Simulation summary

Compound	Space group	Case	Theory	Volume [Å³ per atom]	measured
BaMnAsF	P4/nmm	-	r²SCAN	21.9	-
cubic RbLi₂Re₃O₁₂	P2₁3, no. 198	non-spin-polarized	r²SCAN	17.3	-
monoclinic K₄ZrTiO₆	Cm, no. 8	-	r²SCAN	16.9	-
1T-ZrSe₂	-	-	r²SCAN	26.9	-
tetragonal YScRh₅P₂	P4/mmm, no. 123	-	r²SCAN	15.4	-
cubic AgS₂	Pa-3, no. 205	-	GGA-PBEsol	18.9	-
hexagonal CaNiAl₉	P6₃/mmc, no. 194	-	r²SCAN	17.6	volume = 18.07 Å³/atom (diffraction)
orthorhombic Ca₂AcHF₆	Imm2, no. 44	-	r²SCAN	13.3	-
Na3TaO4	P2/c	-	r2SCAN+rVV10	11.9	-
hexagonal ScCuBe	P-6m2, no. 187	-	r²SCAN	14.7	-
tetragonal Cs₂BiInBr₆	I4/m, no. 87	-	r2SCAN+rVV10	39.4	-
cubic NaBeH₃	Pm-3m, no. 221	-	r²SCAN	7.3	-
monoclinic K₂NaBP₂	C2/m, no. 12	-	r2SCAN+rVV10	26.6	volume = 27.16 Å³/atom (diffraction)
SrZn5	P6/mmm	-	r²SCAN	18.2	SrZn5 (Pnma): volume = 19.59 Å³/atom (diffraction)
cubic K₂AgSbS₃	P2₁3, no. 198	-	r²SCAN	28.4	-
trigonal Pb₃Zn₁₇S₁₇	P3m1, no. 156	-	r²SCAN	20.9	-
monoclinic MgSbO₂Cl	P2₁/m, no. 11	-	HSE06+D3	15.5	-
orthorhombic RaAg₂Tl	Pmma, no. 51	-	r²SCAN	29.1	-
rhombohedral Ca₃Sb₂I₆	R-3m, no. 166	-	optB86b-vdW	38.6	-
Zn3In2Te6	R3	-	HSE06+D3	30.3	-
trigonal CaMg₃Zn₂As₄	P-3m1, no. 164	-	r²SCAN	20.9	-
tetragonal Pd₅PbSi	P4/mmm, no. 123	-	r²SCAN	16.2	-
rhombohedral Ge₂SbTe₂I₃	R3m, no. 160	-	r2SCAN+rVV10	33.5	-
zinc-blende CdS	F-43m	-	r²SCAN	25.4	volume = 24.81 Å³/atom (diffraction)